Calculated properties

With DFT (r2SCAN), we obtain for a (001)-oriented surface of orthorhombic CdInBr3 (space group #62) an electron affinity χ from a semilocal functional of 3.41 eV and a semilocal IP of 5.90 eV.
Calculations on hexagonal TaVB4 (space group #191) with r2SCAN+rVV10 yield a maximum local magnetic moment of 0.57 μB, a magnetization of 0.00 T, an abs((N_↑ − N_↓)/(N_↑ + N_↓)) at EF of 0.00 % and a min(E_non-FM) − EFM of -5 meV per magnetic atom.
Calculations on tetragonal V6CrGa (space group #139) with DFT (r2SCAN) yield a flatness of the Wulff polyhedron of 1 and a particle elongation (Gibbs–Wulff construction) of 1.
Calculations on vacancy-ordered double perovskite Rb2SnBr6 (space group Fm-3m) with hybrid DFT (HSE06) yield a calculated minimum vertical gap between the valence and conduction bands of 2.35 eV and a calculated fundamental gap including spin–orbit effects of 2.24 eV.
Calculations on trigonal NaRhTe2 (space group #164) with r2SCAN+rVV10 yield a compression modulus of 51 GPa.
With r2SCAN+rVV10, we obtain for tetragonal RuIn7Ga8Sb16 (space group #121) a compression modulus of 51 GPa.
With r2SCAN, against HSE06's band edges, we obtain for Ti-site Po in cubic SrTiO3 (space group #221) an EC − ED of 1.51 eV and a deepest defect level measured from the nearest band edge of 1.51 eV.
Calculations on YBO3 (space group Cmcm) with r2SCAN+rVV10 yield a V/N of 10.8 A^3/atom. Experimentally, it has a volume of 10.89 Å³/atom (diffraction).
With hybrid DFT (HSE06), we obtain for Cu8Sn3GeS12 (space group P1) a ΔHf of -0.43 eV atom⁻¹.
With DFT (r2SCAN), we obtain for the (10-10) surface of Hf6NiSb2 (space group P-62m) (no spin) a surface energy σ of 1.74 J m⁻².
Calculations on interstitial O in Zr2AlN (space group P63/mmc) with DFT (r2SCAN) yield an O–host binding energy for a single guest atom of 4.36 eV, a relaxation volume of one O interstitial of 1.8 Å³ and a ΔM_tot of the cell on adding one O atom of 0.00 μB.
With r2SCAN+rVV10, we obtain for tetragonal Y2O2Te (space group #139) a ΔHf of -3.30 eV atom⁻¹.
With DFT (r2SCAN), we obtain for rutile-type RuO2 an area fraction of {001} facets in the Wulff shape of 0.0 %.
With DFT (r2SCAN), we obtain for α-CaAlF5 a crystallographic density Dx of 2.94 g/cm³, an energy relative to competing phases of 5 meV/atom and an E_coh of 5.46 eV atom⁻¹.
Calculations on orthorhombic Mg2SiO4 (space group #55) with HSE06 with spin-orbit coupling where it matters, over all directions yield a me* of 0.40 mₑ.
With DFT (r2SCAN), we obtain for orthorhombic BeSiN2 (space group #33) a V/N of 8.3 A^3/atom. When it is measured, the volume is 8.36 Å³/atom (diffraction).
With DFT (r2SCAN), we obtain for a (114)-oriented surface of tetragonal Y3Pd12Bi (space group #123) an E_vac − EF of 4.13 eV.
Calculations on tetragonal DyRhGa5 (space group #123) with DFT (r2SCAN) yield a compression modulus of 98 GPa.
Calculations on double perovskite Ba2ScTaO6 (space group Fm-3m) with the study of doping limits (r2SCAN, against HSE06's band edges) yield an n-type doping limit below the CBM of -0.01 eV and a p-type doping limit above the VBM of 0.84 eV.
With DFT (r2SCAN), we obtain for Cu2CdSiSe2S2 (space group C2) a calculated band-gap energy of 1.07 eV.
With hybrid DFT (HSE06), we obtain for ZnPt(CN)4 (space group P42/mcm) a calculated minimum vertical gap between the valence and conduction bands of 5.51 eV.
With r2SCAN+U, we obtain for a neutral O vacancy defect in orthorhombic DyFeO3 (space group #62) (at the O-rich extreme) a defect formation enthalpy ΔHf of 5.05 eV.
Calculations on the (201) surface of TiGe (space group P213) with DFT (r2SCAN) yield an E_vac − EF of 4.12 eV.
Calculations on Hf24CrSi15 (space group Imm2) with DFT (r2SCAN) yield a G-modulus of 102 GPa and an E of 248 GPa.
Calculations on trigonal MgZnSeS (space group #156) with hybrid DFT (HSE06) yield a calculated minimum vertical gap between the valence and conduction bands of 3.09 eV and a calculated fundamental gap including spin–orbit effects of 2.97 eV.
With DFT (r2SCAN), we obtain for a (021)-oriented surface of orthorhombic Ba3Ag3Cd2 (space group #63) a surface energy σ of 0.51 J m⁻².
With DFT (r2SCAN), we obtain for orthorhombic Rb2SnO3 (space group #63) a G-modulus of 18 GPa and an E of 48 GPa.
Calculations on a neutral Ca vacancy defect in monoclinic Ca2Ir2Al (space group #15) with DFT (r2SCAN) yield a total magnetic moment change ΔM upon vacancy formation of 0.00 μB.
Calculations on the (110) surface of Ta3Si (space group P42/n) with r2SCAN+rVV10 yield an E_vac − EF of 3.82 eV.
With DFT (r2SCAN), we obtain for rhombohedral LiVO3 (space group #148) a G-modulus of 56 GPa and an E of 141 GPa.
With DFT (r2SCAN), we obtain for a (101)-oriented surface of chalcopyrite AuInSe2 a surface energy σ of 0.12 J m⁻².
With DFT (r2SCAN), we obtain for the (101) surface of RuIn32As7P24 (space group P1) a surface energy σ of 0.64 J m⁻².